YFe2 [P6_3/mmc] / SevenNet-l3i5 (machine-learned potential) / E_f -0.11 eV/atom
breithauptite (NiSb) [P63/mmc] / r²SCAN (remark: doubtful: it includes the strain energy of another functional's geometry) / E_f -0.27 eV/atom [experiment: formation enthalpy -70.6 kJ/mol (give or take 0.019, at 298 K, by direct synthesis calorimetry)]
Rb2IBr [P4/mmm] / RPBE (remark: doubtful: it includes the strain energy of another functional's geometry) / E_f -1.57 eV/atom
In4AsSb3 [Cmmm] / GGA-PBEsol / E_f 0.08 eV/atom
La2TaNbO8 [C2] / LAK (remark: doubtful: it includes the strain energy of another functional's geometry) / E_f -3.55 eV/atom
ZrAl3-type Pd3In, initial symmetry I4/mmm, configuration 1 / PET-OMAD-S (machine-learned potential) / E_f -0.47 eV/atom
Pb2SSe [C2/m] / GGA-PBE (remark: doubtful: it includes the strain energy of another functional's geometry) / E_f -0.54 eV/atom
LaPbAlTiO6 [F-43m] / SCAN / E_f -3.15 eV/atom
Ga3PBiSb [Cm] / MACE-MPA-0 (machine-learned potential) / E_f -0.16 eV/atom
CoCu [R-3m] / GGA-PBEsol / E_f 0.14 eV/atom
Cs4F2ICl [P4/mnc] / SevenNet-l3i5 (machine-learned potential) / E_f -2.15 eV/atom
AgCuAl2 [Pmm2] / GGA-PBE (remark: doubtful: it includes the strain energy of another functional's geometry) / E_f -0.06 eV/atom
InGa5Al2N8 [Cm] / PBE+D4 (remark: doubtful: it includes the strain energy of another functional's geometry) / E_f -0.73 eV/atom
ScAlN2 [Fd-3m] / DFT-LDA / E_f -1.90 eV/atom
SrFe2HfO6 [P4/mmm] / DFT-LDA / E_f -2.41 eV/atom
Cr3Si [Pm-3n] / r²SCAN / E_f -0.16 eV/atom [experiment: formation enthalpy -30 kcal/mol, or -0.325 eV/atom (298 K)]